Within LDA, downeyite (selenium dioxide) (ε_biax = -3% in the (001) plane) is found to have a V/N of 12.9 Å³/atom. As measured, unstrained SeO2 (P42/mbc) has a volume of 14.75 Å³/atom (286 K, diffraction).
RbSiH₃ (rubidium silanide) (space group P2₁/m) was studied in r2SCAN+SOC, where its V/N equals 18.3 Å³/atom.
Within EAM (force field), Ti₆Mo₂CuNi₃ (space group I4mm) is found to have a V/N of 15.1 Å³/atom.
Within r2SCAN, WRh₄ (space group I4/m) is found to have a V/N of 14.1 Å³/atom.